compound  space group  functional  remark  result  experiment
KTc(PO<sub>4</sub>)<sub>2</sub>  R-3  HSE06  -  calculated least direct gap 1.69 eV  -
ordered SrSe<sub>0.25</sub>S<sub>0.75</sub>  C2/m  HSE06  -  calculated least direct gap 3.67 eV; calculated band gap with spin-orbit coupling 3.21 eV  -
magnesium platinum plutonium oxide MgPtPuO<sub>6</sub>  P-31c  HSE06  -  calculated least direct gap 2.35 eV  -
GaAlO3  R32  HSE06  -  calculated least direct gap 6.17 eV; calculated band gap with spin-orbit coupling 6.02 eV  GaAlO3 (alloy, R-3c): band gap 6.45 eV (film, XPS energy-loss onset)
Ba2GdO3Br  P4/nmm  HSE06  -  calculated least direct gap 4.67 eV  -
Rb3Bi3US8 (rubidium bismuth uranium sulfide)  R-3m, rhombohedral  HSE06  -  calculated least direct gap 2.42 eV  -
RbPa(BO<sub>3</sub>)<sub>2</sub>  C2/c  HSE06  -  calculated least direct gap 5.18 eV; calculated band gap with spin-orbit coupling 4.97 eV; calculated least direct gap with spin-orbit coupling 4.97 eV  -
YCuSnSe<sub>2</sub>S  Cmcm  HSE06  -  calculated least direct gap 2.20 eV; calculated band gap with spin-orbit coupling 1.97 eV; calculated least direct gap with spin-orbit coupling 2.16 eV  -
Rb3TmY2O6  C2/m  r2SCAN  4f levels left out  calculated least direct gap 4.23 eV  -
C<sub>3</sub>H<sub>6</sub>N<sub>4</sub>O<sub>5</sub>  P2<sub>1</sub>/c  HSE06  -  calculated least direct gap 5.19 eV; calculated band gap with spin-orbit coupling 5.18 eV  -
CuTcBr6  C2/m  HSE06  -  calculated least direct gap 1.45 eV  -
NiCo(PO<sub>4</sub>)<sub>2</sub>  P2<sub>1</sub>/m  HSE06  -  calculated least direct gap 1.63 eV  -